Simulation summary

Formula  Space group  System  Functional  Remark  Result  observed
FeIn<sub>2</sub>Cu<sub>3</sub>S<sub>6</sub>  C2, No. 5  -  PBEsol+DMFT  not the ground state  largest long-lived d-shell local moment in the paramagnetic state 3.115 μB; maximum short-time (τ = 0) d-shell moment 3.233 μB  -
Nb6IrAl  Pm-3  on the lattice of W6IrAl  HSE12  -  theoretical energy gap 0.00 eV  -
KVI₃  P6₃/mmc  -  B3LYP  not the ground state  maximum site-projected spin moment 2.826 μB  -
bcc sodium  -  (111) biaxial strain, ε<sub>∥</sub> = -2.25%, ε<sub>⊥</sub> = 0  HSE06  -  theoretical energy gap 0.00 eV  unstrained Na (bcc, Im-3m): band gap = 0 eV (a metal, no gap)
SrSi2-type barium disilicide  -  +2% (111) biaxial strain  LDA  -  wavenumber of the lowest-lying optical phonon at the Brillouin zone centre (negative if imaginary) 51.22 1/cm  -
MnP-type nickel germanide  -  -3% (001) biaxial strain  HSE12s  -  atomic volume 12.7 Å3/atom  unstrained NiGe (Pnma): volume = 13.40 Å³/atom (diffraction)
AlNiY  P-62m, No. 189  -  OFR2  -  formation energy from the elements -0.61 eV per atom  -
K4PdPtS4  Cm  -  r²SCAN  -  average high-frequency dielectric constant 4.955; n<sub>∞</sub> (orientational average) 2.226  -
BiLuO<sub>4</sub>  C2/c, No. 15  -  SevenNet-l3i5 (machine-learned potential)  -  modulus of rigidity (Hill average) 50.49 GPa; VRH-averaged elastic modulus E 132.0 GPa; Poisson's ratio from the Hill-averaged bulk and shear moduli 0.307; longitudinal wave speed c<sub>L</sub> in a polycrystal 4.364 km/s; transverse wave speed c<sub>T</sub> in a polycrystalline solid 2.303 km/s; Θ<sub>D</sub> (elastic) 325.8 K  -
Cu2Pt  Fd-3m  -  r²SCAN  -  mean density of states in a window of roughly ±0.2 eV centred on E<sub>F</sub> 0.318 states/eV per atom; isotropically averaged Drude plasma energy 6.461 eV; direction-averaged ρλ 9.726 10⁻¹⁶ Ω m²  -
Mg<sub>2</sub>SrP<sub>2</sub>O<sub>8</sub>  P-3, No. 147  -  PET-MAD-S 1.6 (machine-learned potential)  -  single-crystal elastic constant C44 26.22 GPa; Poisson's ratio from the Hill-averaged bulk and shear moduli 0.341; longitudinal wave speed c<sub>L</sub> in a polycrystal 6.395 km/s; transverse wave speed c<sub>T</sub> in a polycrystalline solid 3.140 km/s; Θ<sub>D</sub> (elastic) 432.8 K  -
HgLiKTe<sub>2</sub>  I-4m2, No. 119  -  r²SCAN  -  formation energy from the elements -0.87 eV per atom  -
praseodymium aluminate  R-3c, No. 167  -  GGA-PBEsol  -  magnetic moment per atom 0.40 μB/atom  -
VFeSb  P63/mmc  -1.5% uniaxial strain along [1-100]  GGA-PBEsol  -  atomic volume 14.1 Å3/atom  -
CuAuPd<sub>4</sub>  P4/mmm, No. 123  -  r²SCAN  -  bulk resistivity at room temperature 7.9 μΩ-cm  -
Hf<sub>3</sub>STe<sub>2</sub>Se<sub>3</sub>  P1, No. 1  -  r2SCAN+D3(BJ)+SOC  doubtful: it includes the strain energy of another functional's geometry  formation energy from the elements -1.41 eV per atom  -